Simulation summary

| crystal | symmetry | system | theory | remark | result | experiment |
|---|---|---|---|---|---|---|
| SnGeHf<sub>2</sub>O<sub>6</sub> | - | 2D sheet | DFT-PBEsol | doubtful | EA 2.80 eV | - |
| Mg<sub>2</sub>InB<sub>6</sub> | Cmmm | - | PET-OMAD-S (machine-learned potential) | - | V/N 10.1 Å^3/atom | - |
| zincblende ZnS | - | - | DFT-PBE | - | incompressibility 70 GPa | bulk modulus 77.1 GPa (sphalerite, 298 K, adiabatic, from single-crystal constants) |
| Si<sub>3</sub>C<sub>2</sub>Ge(110) surface | C222<sub>1</sub> | d<sub>slab</sub> = 13.6 Å | DFT-PBEsol | - | mean nearest-neighbour (NN) spacing 2.002 Å; z<sub>max</sub> − z<sub>min</sub> of the slab's atomic positions 13.36 Å; minimum interatomic distance 1.874 Å | - |
| Sr4MgZnN4 | Cmmm | neutral Sr vacancy (site 2 of 2), 30-atom cell, from the pure elements | DFT-r2SCAN | - | E<sub>f</sub> 5.27 eV | - |
| r-TiAl<sub>2</sub> | - | point defect Hf<sub>Ti</sub>, 1-in-8 replacement | DFT-PBEsol | - | mean density of states in a window of roughly ±0.4 eV centred on E<sub>F</sub> 0.441 states/eV per atom | - |
| LiScTe4 | P21/c | (001) surface, 7.0 Å film | DFT-PBEsol | - | mean nearest-neighbour (NN) spacing 2.809 Å; z<sub>max</sub> − z<sub>min</sub> of the slab's atomic positions 4.434 Å; minimum interatomic distance 2.728 Å | - |
| CSi<sub>3</sub>(11-20) surface | P3m1 | d<sub>slab</sub> = 8.4 Å | optB88-vdW | - | ionisation energy 4.70 eV | - |
| beta-Sn<sub>3</sub>N<sub>4</sub>(0001) surface | P6<sub>3</sub>/m | d<sub>slab</sub> = 3.4 Å | DFT-HSE06 | - | computed band gap 2.29 eV | bulk Sn3N4 (Fd-3m): band gap 1.6 eV (powder, soft X-ray absorption and emission spectroscopy) |
| Ag2F | P-3m1 | - | WC | - | mean density of states in a window of roughly ±0.4 eV centred on E<sub>F</sub> 0.115 states/eV per atom | - |
| SnPtSe<sub>4</sub> | P-3m1 | neutral point defect Sn<sub>Se</sub> (next to 3 Sn), 24-atom supercell, referenced to the pure elements | MACE-MPA-0 (machine-learned potential) | doubtful: it includes the strain energy of another functional's geometry | E<sub>f</sub> 1.00 eV | - |
| IrO2 | P42/mnm | neutral O vacancy, 24-atom cell | RPBE | - | mean density of states in a window of roughly ±0.4 eV centred on E<sub>F</sub> 0.478 states/eV per atom | - |
| marcasite-type OsP2 | Pnnm | (010) surface, 8.8 Å film | DFT-r2SCAN | - | surface energy per unit area 2.01 J/m² | - |
| W<sub>2</sub>Mo<sub>2</sub>SeTe<sub>7</sub> | Pm | - | rev-vdW-DF2 | - | mean density of states in a window of roughly ±0.4 eV centred on E<sub>F</sub> 0.319 states/eV per atom | - |
| fcc Pd | - | point defect Zn<sub>Pd</sub>, 1-in-27 replacement | DFT-PBE | - | cell length a 3.939 Å; ⟨d<sub>NN</sub>⟩ (dopant site, 12-fold coordination) 2.762 Å; lattice volume change on a per-atom basis -0.348 % | - |
| WSiGe(0001) surface | P3<sub>2</sub>12 | d<sub>slab</sub> = 4.5 Å | DFT-r2SCAN | doubtful: this method may have relaxed the cell to another structure than the given one | work function 4.43 eV | - |
| BaAg<sub>2</sub>TiS<sub>4</sub>(010) surface | I222 | d<sub>slab</sub> = 7.0 Å | PET-OMat-S (machine-learned potential) | - | surface energy per unit area 0.16 J/m² | - |
| MgZnCl<sub>4</sub> | C2/m | 2D sheet, number of layers: 1 | PBE+D3(BJ) | - | heat of formation -1.54 eV per atom | - |
| Sn2GeSi5 | Amm2 | - | DFT (LDA) | - | G<sub>VRH</sub> 51.26 GPa; aggregate Young's modulus Y (VRH) 126.0 GPa; highest Gamma-point phonon wavenumber of the calculated cell 472.2 cm⁻¹; enthalpy of mixing ΔH<sub>mix</sub> from the Amm2 end members Ge<sub>3</sub>Si<sub>5</sub> and Sn<sub>3</sub>Si<sub>5</sub> -11.37 meV per atom; Voigt-Reuss-Hill Poisson ratio ν<sub>VRH</sub> 0.229; calculated Vickers hardness (empirical relation) 7.740 GPa | - |
| L12 PdPt<sub>3</sub> | - | - | DFT-PBE | - | Θ<sub>D</sub> (elastic) 240.8 K | - |
| PdNiGe<sub>2</sub>(010) surface | Pmc2<sub>1</sub> | d<sub>slab</sub> = 18.0 Å | DFT-PBEsol | - | mean nearest-neighbour (NN) spacing 2.394 Å; z<sub>max</sub> − z<sub>min</sub> of the slab's atomic positions 16.70 Å; minimum interatomic distance 2.345 Å | - |
| MnFe<sub>2</sub>Ni<sub>5</sub> | Cmmm | - | DFT-PBEsol | - | mean density of states in a window of roughly ±0.4 eV centred on E<sub>F</sub> 1.019 states/eV per atom; spin polarization around the Fermi energy -19.28 %; G<sub>VRH</sub> 98.18 GPa; aggregate Young's modulus Y (VRH) 252.4 GPa; largest single-site spin moment (m<sub>max</sub>) 2.765 Bohr magnetons; Voigt-Reuss-Hill Poisson ratio ν<sub>VRH</sub> 0.286 | - |
| BiAs<sub>7</sub> | R3m | - | PBEsol+D3(BJ) | doubtful: it includes the strain energy of another functional's geometry | ΔH<sub>mix</sub> from the R-3m end members Bi and As 56.39 meV per atom | - |
| LaYO<sub>3</sub>(11-20) surface | P3m1 | d<sub>slab</sub> = 5.7 Å | DFT-PBE | - | EA 1.41 eV | - |